* Cu5Ta, (101)-cut slab, about 10 Å thick ({301} on the underlying tetragonal axes): PBEsol work function φ 4.6 eV
* La6CN2O3 (C2/m), V_La (q = 0) (next to 2 C, 1 N and 3 O), 36-atom cell, from the pure elements: WC (remark: doubtful: it includes the strain energy of another functional's geometry) E_form 4.3 eV
* InZr2C (R-3m), B_i (q = 0), 52-atom cell, from the pure elements: LDA (remark: doubtful: it includes the strain energy of another functional's geometry) E_form 1.1 eV
* Bi3Pd4SrBa2 (C222), Sn_Bi (5-fold site), 1 in 9: rev-vdW-DF2 (remark: doubtful: it includes the strain energy of another functional's geometry) substitution energy -0.3 eV
* Cu2AuY3Mg3(10-10) surface (P-62m), 6.4 Å film: r²SCAN+SOC work function φ 3.0 eV
* MnPt2Fe (Cmmm): MACE-MPA-0 (machine-learned potential) Voigt–Reuss–Hill shear modulus 78.57 GPa, polycrystalline Young's modulus (Hill) 208.5 GPa, C11 291.7 GPa, C12 135.5 GPa, C13 178.1 GPa, C33 237.5 GPa
* SnZn2Si2O8 (C2/m), Zn_Si (q = 0), 26-atom cell, from the pure elements: r²SCAN+rVV10 E_form 6.2 eV
* Ni5Ru(010) surface (Pmmn), 3.7 Å film: PBEsol work function φ 4.8 eV
* Sr2Cu4Ga3Sn (P-4m2), Pd substituting for Cu (site 3 of 3), 12.5% Pd: r²SCAN+SOC D(E) averaged from about 0.4 eV below to about 0.4 eV above EF 0.433 states/eV per atom
* Rb3K2CuAs2 (R-3m): HSE06 C44 4.58 GPa, Poisson's ratio νH in the Hill approximation 0.296, aggregate compressional wave velocity VP 2.925 km s⁻¹, transverse acoustic velocity vT in polycrystalline form 1.575 km s⁻¹, Debye temperature (elastic) 162.5 K
* Fe2LaCaO6 (Pmn2_1), Sc_La, 1 in 4: r2SCAN substitution energy 1.2 eV
* AuNi3C (R-3m): PBEsol unit-cell parameter a 5.361 angstrom, unit cell dimension c 6.564 angstrom, calculated density 11.74 g/cc, mean nearest-neighbour (NN) spacing 2.052 angstrom, mean interatomic distance between gold and its 12 nearest neighbouring atoms 2.680 angstrom
* SrSbO2Cl (Cmcm): SevenNet-0+D3(BJ) (machine-learned potential) B0 59 GPa
* AlAg3(001) surface (C2/c), 9.4 Å film: HSEsol (remark: doubtful: it includes the strain energy of another functional's geometry) surface formation energy 1.0 J/m^2
* 2H-SnS2 (P-3m1), Te_Sn, 1 in 9: r²SCAN+rVV10 unit-cell parameter a 3.675 angstrom, unit cell dimension c 5.981 angstrom, average bond length at the dopant site (6 nearest neighbors) 2.661 angstrom, relative variation of the volume per atom 1.047 %
* Ag2MnSiS4 (I-42m): PBEsol+DMFT calculated band gap 2.1 eV
* Ni10As2TeSe3 (Amm2): r²SCAN+D3(BJ) calculated density 7.787 g/cc, mean nearest-neighbour (NN) spacing 2.364 angstrom, unit-cell parameter a 5.145 angstrom, unit-cell parameter b 5.149 angstrom, unit cell dimension c 17.73 angstrom, mean interatomic distance between tellurium and its 4 nearest neighbouring atoms 2.476 angstrom
* Cr (Pm-3n), Sc_Cr (12-fold site), 1 in 32: mBEEF substitution energy 2.8 eV
* ZnCr4V5(110) surface (P4/mmm), 8.2 Å film: HSE06 calculated band gap 0.0 eV
* Cu2Ba2O3(100) surface (C2/m), 6.5 Å film: SG4 surface formation energy 0.5 J/m^2
* Nb2PdS6 (C2/m), Pd_i (q = 0), 27-atom cell: rVV10 D(E) averaged from about 0.4 eV below to about 0.4 eV above EF 0.266 states/eV per atom
* Zr3S4Se2 (P-3m1), substitutional vanadium on the zirconium site (next to 6 S), 16.7% V: rVV10 total magnetic moment per cell 1.031 μ_B, largest atomic spin magnetic moment 1.329 μ_B
* AlTa4C3 MAX phase, Au_Al, 16.7% Au: LDA D(E) averaged from about 0.4 eV below to about 0.4 eV above EF 0.250 states/eV per atom
* CeSn (P63/mmc): PBEsol heat of formation -0.2 eV atom⁻¹
* Ba6CaMg (I4/mmm): LDA D(E) averaged from about 0.2 eV below to about 0.2 eV above EF 1.225 states/eV per atom
* zircon-type ScVO4 (I41/amd): M08-HX calculated largest energy gap near the Fermi level 7.655 eV, calculated energy of the lowest unoccupied state relative to the highest occupied state 7.655 eV; vs experimental value: optical gap = 3.49 eV (77 K, lowest band of the luminescence excitation spectrum)
* MnRb2Cl6 (Fm-3m): PBEsol+DMFT largest screened d-shell local moment in the paramagnetic phase 3.244 μ_B, highest instantaneous on-site magnetic moment of the d electrons 3.455 μ_B
* A15 InNb3, Pb_In, 1 in 8: HSE06 D(E) averaged from about 0.4 eV below to about 0.4 eV above EF 1.050 states/eV per atom
* CuAg5Sc6 (Immm), V_Sc (q = 0) (next to 6 Ag, 2 Cu and 6 Sc), 24-atom cell: PBEsol D(E) averaged from about 0.4 eV below to about 0.4 eV above EF 0.906 states/eV per atom
* V2Ti4C3N3 (P4mm), Vac_Ti (q = 0) (site 2 of 4), 48-atom cell, from the pure elements: LDA (remark: doubtful: it includes the strain energy of another functional's geometry) E_form 7.1 eV
* Al2GaB2N5 (Imm2): r²SCAN+SOC heat of formation -1.0 eV atom⁻¹
* Pd4Si (Fdd2), Ge substituting for Si, 12.5% Ge: r2SCAN (remark: doubtful: the cells may differ in a second way, such as a distortion that only some of them made, so their differences needn't come from the stated change) D(E) averaged from about 0.4 eV below to about 0.4 eV above EF 0.433 states/eV per atom